First-principles data

Fe2O6SrZr in Imm2, (001) in-plane biaxial strain of -0.5%
functional: PBEsol
V/N: 11 Å³ per atom

wurtzite cuprous iodide
functional: PBE+D3(BJ)
V/N: 27 Å³ per atom
expt.: volume 28.51 Å³/atom (diffraction)

CN4Nb4Ti in C2/m, +3% strain applied along the [100] axis
functional: LDA
V/N: 10 Å³ per atom

ordered Ge0.1Si0.9 in I-4m2, +1.6% strain applied along the [100] axis
functional: PBEsol
V/N: 20 Å³ per atom

CdMgSSe in R3m
functional: PET-OMat-S (machine-learned potential)
V/N: 26 Å³ per atom

ordered In0.5Ga0.5N in P4/mmm, pressure: 10 GPa
functional: SevenNet-l3i5 (machine-learned potential)
V/N: 11 Å³ per atom

Ta5C2N3 in R-3m, at 8 GPa
functional: PET-OMat-S (machine-learned potential)
V/N: 11 Å³ per atom

orthorhombic thallous chloride
functional: PBE
V/N: 33 Å³ per atom
expt.: TlCl (Pm-3m): volume 29.68 Å³/atom (diffraction)